CaAlF5 (C2/c): theory against experiment

### Volume
| source | value | notes |
|---|---|---|
| r2SCAN | 11.41 Å³/atom | calculated |
| measured | 13.09 Å³/atom | diffraction |